First-principles data

LaRu2AsP (I4mm) by SevenNet-0 (machine-learned potential) => minimum optical phonon frequency ω_min at the Γ point (imaginary modes negative) 46.38 cm-1
BiVO4 (C2/m) by SevenNet-l3i5 (machine-learned potential) => minimum optical phonon frequency ω_min at the Γ point (imaginary modes negative) -52.69 cm-1
D022 NbAl3 (I4/mmm, no. 139), ε_biax = -0.8% in the (110) plane by PBEsol => minimum optical phonon frequency ω_min at the Γ point (imaginary modes negative) 178.3 cm-1
Cu2NiIn (P4/mmm, no. 123) by r2SCAN => minimum optical phonon frequency ω_min at the Γ point (imaginary modes negative) 120.6 cm-1
HfZr3N2 (Amm2, no. 38) by PBEsol => minimum optical phonon frequency ω_min at the Γ point (imaginary modes negative) 41.00 cm-1
In2Ga3P4Sb (R3m, no. 160), ε_biax = -1.6% in the (0001) plane by PBEsol => minimum optical phonon frequency ω_min at the Γ point (imaginary modes negative) 36.32 cm-1
Sc4LiCu (Cmmm) by PBEsol => minimum optical phonon frequency ω_min at the Γ point (imaginary modes negative) 103.3 cm-1
cristobalite-type GeO2 (P41212, no. 92), +0.75% [100] uniaxial strain by PBEsol => minimum optical phonon frequency ω_min at the Γ point (imaginary modes negative) 68.56 cm-1, ε∞ (isotropic average) 2.974, long-wavelength refractive index n∞ averaged over polarisation directions 1.725 [experiment: unstrained GeO2 (P42/mnm): electronic permittivity 4.1 (in the basal plane); unstrained GeO2 (quartz, P3121): refractive index 1.735]
AlSe (R-3m, no. 166) by LDA => minimum optical phonon frequency ω_min at the Γ point (imaginary modes negative) 62.04 cm-1
Sn2GeSi (P3m1, no. 156) by PET-OMat-S (machine-learned potential) => minimum optical phonon frequency ω_min at the Γ point (imaginary modes negative) 16.91 cm-1
α-Zn2V2O7 (C2/c), +3% biaxial strain in the (001) plane by r2SCAN => minimum optical phonon frequency ω_min at the Γ point (imaginary modes negative) 78.08 cm-1, ε∞ (isotropic average) 4.037, long-wavelength refractive index n∞ averaged over polarisation directions 2.009
Ga4AlBN6 (R3, no. 146), -2% [0001] uniaxial strain by r2SCAN => minimum optical phonon frequency ω_min at the Γ point (imaginary modes negative) 166.9 cm-1, ε∞ (isotropic average) 5.126, long-wavelength refractive index n∞ averaged over polarisation directions 2.264, birefringence n∥ − n⊥ relative to the optic axis 0.035